Computed values

## V₅Mo intermetallic (P2/m, No. 10)
r²SCAN results
calculated density: 7.123 g/cm^3
⟨dNN⟩: 2.565 Å
mean nearest-neighbour (NN) distance of molybdenum for a coordination number of 8: 2.610 Å

## Gd₅In intermetallic (P4/mmm, No. 123)
GGA-PBEsol results
calculated density: 8.512 g/cm^3
⟨dNN⟩: 3.378 Å
a-axis length: 3.538 Å
cell parameter along the c axis: 14.05 Å
average of the 12 shortest interatomic distances from the Gd site: 3.488 Å

## 2H-CuAlO2 (P63/mmc)
GGA-PBEsol results
calculated density: 5.124 g/cm^3
⟨dNN⟩: 1.869 Å
a-axis length: 2.851 Å
cell parameter along the c axis: 11.29 Å
average of the 2 shortest interatomic distances from the Cu site: 1.856 Å
experiment: a = 2.858, c = 11.293 Å (diffraction); CuAlO2 (rhombohedral, R-3m): density = 5.104 g/cm³ (X-ray)

## Ag₄C₂SO₅ (Pm, No. 6)
r²SCAN results
calculated density: 5.647 g/cm^3
⟨dNN⟩: 1.650 Å
a-axis length: 3.374 Å
lattice parameter b: 9.666 Å
cell parameter along the c axis: 5.131 Å
β angle of the conventional unit cell: 94.27 deg

## CuAl (Pmmn)
GGA-PBEsol results
calculated density: 5.689 g/cm^3
⟨dNN⟩: 2.503 Å
a-axis length: 2.809 Å
lattice parameter b: 3.658 Å
cell parameter along the c axis: 5.142 Å
average of the 12 shortest interatomic distances from the Cu site: 2.648 Å
experiment: CuAl (η, C2/m): density = 5.31 g/cm³

## cadmium zinc oxide (CdZnO₂) (R3m, No. 160)
r²SCAN results
calculated density: 6.272 g/cm^3
⟨dNN⟩: 2.036 Å
a-axis length: 3.362 Å
cell parameter along the c axis: 34.04 Å
average of the 4 shortest interatomic distances from the O site: 2.088 Å

## SrCu₄In intermetallic (F4̄3m, No. 216)
r²SCAN results
calculated density: 7.635 g/cm^3
⟨dNN⟩: 2.724 Å
a-axis length: 7.351 Å
average of the 16 shortest interatomic distances from the Sr site: 3.084 Å

## BeMg3SeTeS2 (Cm)
r²SCAN results
calculated density: 3.090 g/cm^3
⟨dNN⟩: 2.346 Å
a-axis length: 14.75 Å
lattice parameter b: 4.085 Å
cell parameter along the c axis: 7.044 Å
β angle of the conventional unit cell: 116.8 deg